First-principles data

* Na3H6TaO7 in R3, +2.4% biaxial strain in the (0001) plane: DFT (LDA) conduction-band effective mass 0.54 mₑ
* Al5NiCo4 in P4/m: PW91 density of electronic states g(E) within roughly 0.2 eV on either side of the Fermi level 0.560 states/eV per atom, electron spin polarization in an energy window around E_F 26.16 %, maximum spin magnetic moment on a single atom 0.248 μ_B
* AgNbO3 in Pm-3m: DFT (r2SCAN) cell volume per atom 12.4 Å³ per atom [experiment: AgNbO3 (Pbcm): volume = 12.15 Å³/atom (292 K, diffraction)]
* RuNi3Si8 in C2/m, at 4.5 GPa: revTPSS density of electronic states g(E) within roughly 0.4 eV on either side of the Fermi level 0.202 states/eV per atom